DFT-r2SCAN run on monoclinic TaInCa2O6 [C2/m] finished: cell volume per atom = 12.7 A^3/atom
DFT-r2SCAN run on rhombohedral CrLi2PoO6 [R3] finished: cell volume per atom = 11.2 A^3/atom
DFT-r2SCAN run on tetragonal Ga2AuHf [P4/mmm] finished: cell volume per atom = 17.1 A^3/atom
r²SCAN+rVV10 run on FrLaHgSe3 [Cmcm] finished: cell volume per atom = 33.8 A^3/atom
DFT-r2SCAN run on orthorhombic NiLuSi3 [Cmmm] finished: cell volume per atom = 15.6 A^3/atom
DFT-r2SCAN run on monoclinic CoWY2Si2C [Cm] finished: cell volume per atom = 16.5 A^3/atom
r²SCAN+rVV10 run on rhombohedral BiNaSeS [R3m] finished: cell volume per atom = 24.9 A^3/atom
r²SCAN+U run on Ra3MnSn2O9 [P-3m1] finished: cell volume per atom = 13.9 A^3/atom
DFT-r2SCAN run on Y4RuSe3 [Cmmm] finished: cell volume per atom = 24.4 A^3/atom
DFT-r2SCAN run on tetragonal Al3ZnBa [I4mm] finished: cell volume per atom = 22.7 A^3/atom
DFT-r2SCAN run on tetragonal AuAgPd2 [P4/mmm] finished: cell volume per atom = 16.1 A^3/atom
r²SCAN+rVV10 run on monoclinic Sn6Te3Se2S [C2/m] finished: cell volume per atom = 28.7 A^3/atom
r²SCAN+rVV10 run on hexagonal CuRaAs [P6_3/mmc] finished: cell volume per atom = 26.3 A^3/atom
DFT-r2SCAN run on trigonal NpU2Rb3O9 [P-3m1] finished: cell volume per atom = 16.2 A^3/atom
DFT-r2SCAN run on CaCu5-type Cu5Yb finished: cell volume per atom = 14.5 A^3/atom; vs lab value: volume 14.85 Å³/atom (diffraction)
DFT-r2SCAN run on monoclinic In2CaF8 [C2/m] finished: cell volume per atom = 14.2 A^3/atom
DFT-r2SCAN run on LuCu3S3 [R-3] finished: cell volume per atom = 17.0 A^3/atom
r²SCAN+rVV10 run on triclinic AuSe2Br6 [P-1] finished: cell volume per atom = 30.7 A^3/atom
r²SCAN+U run on rhombohedral PaMnO3 [R-3c] finished: cell volume per atom = 14.8 A^3/atom
DFT-r2SCAN run on monoclinic K3MoO7P [C2/m] finished: cell volume per atom = 15.4 A^3/atom; vs lab value: volume 15.26 Å³/atom (293 K, diffraction)
r²SCAN+rVV10 run on monoclinic TlRb3Cs2I6 [C2/m] finished: cell volume per atom = 50.1 A^3/atom
DFT-r2SCAN run on trigonal CuAsTeO6 [P-31c] finished: cell volume per atom = 11.3 A^3/atom
DFT-r2SCAN run on monoclinic chromium tetraphosphide [Cc] finished: cell volume per atom = 15.7 A^3/atom
DFT-r2SCAN run on tetragonal SnNi5P [P4/mmm] finished: cell volume per atom = 12.1 A^3/atom